Calculated properties

CsLiTe2 (P63/mmc), at 1.5 GPa | optB88-vdW | cell volume per atom 37.0 Å3/atom
Ti₄ZrN₅ (R-3m) | r2SCAN | cell volume per atom 10.0 Å3/atom
BiScSe₂Te (R3m) | PBE+D3(BJ) | cell volume per atom 27.4 Å3/atom
Zr₃GeO₈ (I-42m), ε_biax = +1.6% in the (001) plane | rigid-ion Morse (force field) | cell volume per atom 11.4 Å3/atom; vs expt.: unstrained Zr3GeO8 (I-42m): volume = 10.91 Å³/atom (diffraction)
CuAg₃I₄ (P-43m), ε_biax = +1.6% in the (110) plane | PBE | cell volume per atom 34.6 Å3/atom
Zn5SSe4 (R3m), +1% biaxial strain in the (0001) plane | Stillinger-Weber (force field) | cell volume per atom 22.5 Å3/atom
HfGe₃O₈ (Pm) | PBEsol | cell volume per atom 13.7 Å3/atom
GeSiO₄ (Pmn2₁) | PBEsol | cell volume per atom 8.6 Å3/atom